DFT results

formula, space group, case, theory, remark, result, expt.
Nb3GeC, Cmcm, -, DFT (PBEsol), -, calculated electronic band gap 0.00 eV, -
Ca3GeN3, R-3, "neutral Ca vacancy, 28-atom cell, from the pure elements", MACE-MPA-0 (machine-learned potential), -, formation energy 3.09 eV, -
strontium orthogermanate (Sr2GeO4), Fddd, "(010) surface, film 7.8 angstroms in thickness", HSE06 hybrid DFT, -, calculated minimum direct band gap 3.935 eV, -
Hf2Ni2Zn3, C2/m, "(100) surface, 8.2 Å film", HISS+SOC, -, work function Φ 3.75 eV, -
Sr3SeF3, R-3, "Cl substituting for F, 1 in 12", HSE06 hybrid DFT, -, calculated largest spacing between adjacent energy levels near the Fermi level 2.415 eV; calculated occupied-unoccupied gap 1.446 eV, -
scheelite-type CaMoO4, I41/a, "Ga substituting for Mo, 1 in 4", r2SCAN meta-GGA, -, "a 5.235 Å; lattice constant c 11.46 Å; ⟨dNN⟩ (dopant site, 4-fold coordination) 1.857 Å; atomic volume change ΔΩ/Ω0 0.550 %", -
AuPd4(001) surface, Immm, film 13.9 angstroms in thickness, optPBE-vdW, -, DOS near EF (about ±0.2 eV) 1.954 states/eV per atom, -
Sc3Ru2Co, P4/mmm, -, vdW-DF3-opt1, -, DOS near EF (about ±0.2 eV) 0.717 states/eV per atom, -
chalcopyrite ZnGeSb2, I-42d, -, HSE06 hybrid DFT, -, mean atomic volume 28.6 Å³ per atom, -
NiPuC2, Amm2, -, HSE03, -, DOS near EF (about ±0.2 eV) 0.297 states/eV per atom; spin polarization ratio near the Fermi energy 29.22 %; max. atomic spin moment ms 4.550 μ_B, -
TiIrGe, P-6m2, "(11-20) surface, 6.4 Å film", HSEsol, -, calculated electronic band gap 0.00 eV, "bulk TiIrGe (Pnma): band gap = 0 eV (a metal, no gap)"
Cd4GeSe6, Cc, "Sb dopant on a Se site (site 1 of 6), 1 in every 24 substituted", HSE06 hybrid DFT, "doubtful: the run may have ended in a false, metastable or unconverged electronic or spin state", calculated largest spacing between adjacent energy levels near the Fermi level 0.544 eV; calculated occupied-unoccupied gap 0.000 eV; total spin moment per cell 0.000 μ_B; max. atomic spin moment ms 0.000 μ_B, "undoped Cd4GeSe6 (Cc): band gap = 1.77 eV (single crystal, direct, photocurrent quantum yield spectra)"
Mo2La2C3(010) surface, C2/m, film 8.6 angstroms in thickness, DFT (PBEsol), -, DOS near EF (about ±0.2 eV) 0.521 states/eV per atom, -
Rh2Co5RuNi4, Cm, -, HSE06 hybrid DFT, -, net magnetic moment μ 1.42 μB/atom, -
Ni4MnCe, F-43m, "K dopant on a Ce site, 1 in every 4 substituted", DFT (PBEsol), -, substitution energy 4.62 eV, -
WNb3S8, Cm, -, DFT-LDA, -, DOS near EF (about ±0.4 eV) 0.558 states/eV per atom, -